Simulation summary

Compound; Space group; Case; Method; Remark; Result; measured
Zr2HfN3; Immm; -; PBE; -; "electronic density of states near the Fermi level (within about 0.2 eV) 0.328 states/eV per atom; polarization-averaged intraband plasma energy 7.953 eV; orientationally averaged ρλ figure of merit 7.510 10⁻¹⁶ Ω m²"; -
barium lanthanum tantalum oxide (Ba2LaTaO6); Pmm2; -; MACE-MPA-0 (machine-learned potential); -; enthalpy of formation -3.15 eV/atom; -
Ta3N5; Imm2; -; PET-OMat-S (machine-learned potential); -; volume per atom 11.7 Å^3/atom; Ta3N5 (Cmcm): volume = 12.82 Å³/atom (diffraction)
Ag5NiSn2 intermetallic; Pm; -0.5% biaxial strain parallel to (100); PBE; -; volume per atom 18.6 Å^3/atom; -
wurtzite GaAs; P6_3mc; -; PBE; -; "mass per unit volume 5.062 g/cc; mean nearest-neighbour (NN) spacing 2.485 angstrom; length of lattice vector a 4.052 angstrom; c 6.675 angstrom; average of the 4 shortest interatomic distances from the Ga site 2.488 angstrom"; "a = 3.989, c = 6.564 Å (powder); GaAs (F-43m): density = 5.318 g/cm³ (298 K)"
WCo7 intermetallic; Pmm2; +1.5% biaxial strain parallel to (100); PBE; -; volume per atom 11.6 Å^3/atom; -
copper beryllium chloride (CuBeCl4); P-4m2; -; PBE+D3; doubtful: it includes the strain energy of another functional's geometry; enthalpy of formation -0.95 eV/atom; -
Al2InNP2; P3m1; -; vdW-DF-C09; -; enthalpy of formation -0.36 eV/atom; -